La2NiGaO6 [C2/m], no spin by GGA-PBEsol → cell volume per atom 11 Å^3/atom
HfSrP2O8 [P-3m1, no. 164] by LAK → cell volume per atom 14 Å^3/atom
Ga3Co2 [P-3m1, no. 164], -1% uniaxial deformation along [0001] by GGA-PBEsol → cell volume per atom 13 Å^3/atom
NiCuPt [P3m1, no. 156] by r²SCAN → cell volume per atom 13 Å^3/atom
MoZr2C2 [P-6m2, no. 187] by PET-OMAD-S (machine-learned potential) → cell volume per atom 14 Å^3/atom
CO2 [P4_2/mnm, no. 136], relaxed from P41212 by LDA → cell volume per atom 12 Å^3/atom [experiment: CO2 (Pa-3): volume = 14.82 Å³/atom (150 K, diffraction)]
BaAgSeF [P4/nmm] by GGA-PBEsol → cell volume per atom 21 Å^3/atom
SnZnPb2S4 [Pmm2, no. 25] by r²SCAN → cell volume per atom 24 Å^3/atom
Rh3Ni7 [C2/m] by MACE-MPA-0 (machine-learned potential) → cell volume per atom 12 Å^3/atom
Co3NiAl4 [Im-3m] by MS-B86bl (remark: doubtful) → cell volume per atom 12 Å^3/atom
α-Mg2C3, under biaxial strain of +1% in the (001) plane by PET-OMat-S (machine-learned potential) → cell volume per atom 13 Å^3/atom
ordered NaMg0.5Hg0.5F3 [R3, no. 146], ordering with R3 symmetry, 77% of pairs unlike by PET-MAD-S 1.6 (machine-learned potential) → cell volume per atom 13 Å^3/atom
Bi3Sr7O2 [I4/mmm, no. 139] by LDA → cell volume per atom 28 Å^3/atom
CaMg6La [P-6m2] by BEEF-vdW → cell volume per atom 28 Å^3/atom
ordered Mg0.75Zn0.25O [Pmmm, no. 47], under biaxial strain of +2% in the (100) plane by LDA → cell volume per atom 9 Å^3/atom
Mn2RuC6N6 [P-31m] by MACE-MPA-0 (machine-learned potential) → cell volume per atom 15 Å^3/atom
Ag3NiCo2 [P3m1, no. 156] by MACE-MPA-0 (machine-learned potential) → cell volume per atom 15 Å^3/atom
In2Ni3 [P-3m1, no. 164] by LDA → cell volume per atom 15 Å^3/atom
ordered Mg0.5Cd0.5Se [I-42d, no. 122] by TM → cell volume per atom 27 Å^3/atom
CePtPO [P4/nmm], at 16 GPa by r²SCAN → cell volume per atom 15 Å^3/atom
delafossite AlCuO2 [R-3m, no. 166] by GGA-PBEsol → cell volume per atom 10 Å^3/atom [experiment: volume = 10.04 Å³/atom (diffraction)]
AgPt4Ca [F-43m, no. 216] by PBEsol+U → cell volume per atom 17 Å^3/atom
WTaCN [P3m1, no. 156] by GGA-PBEsol → cell volume per atom 11 Å^3/atom
C50H60N4S2 [P-1], at 4 GPa by LDA → cell volume per atom 7 Å^3/atom [experiment: C50H60N4S2 (P-1) at ambient pressure: volume = 9.71 Å³/atom (293 K, diffraction)]
V2TiBaO8 [P-3m1, no. 164] by GGA-PBEsol → cell volume per atom 15 Å^3/atom
orthorhombic ZrCaO3 by WC → cell volume per atom 13 Å^3/atom [experiment: volume = 12.87 Å³/atom (diffraction)]
TiRh2Al5 [P2/m] by LDA → cell volume per atom 14 Å^3/atom
VBiBa2N4 [P4mm, no. 99] by GGA-PBEsol → cell volume per atom 18 Å^3/atom
ordered Hf0.5Ti0.5S1.5Se0.5 [Pm, no. 6] by r2SCAN+D3(BJ) → cell volume per atom 21 Å^3/atom
InZrSc5Sn [Amm2] by GGA-PBEsol → cell volume per atom 22 Å^3/atom
HgBa5 [C2/m, no. 12] by GGA-PBEsol → cell volume per atom 50 Å^3/atom
SiSSe [P222_1, no. 17] by HSE06+D3 → cell volume per atom 24 Å^3/atom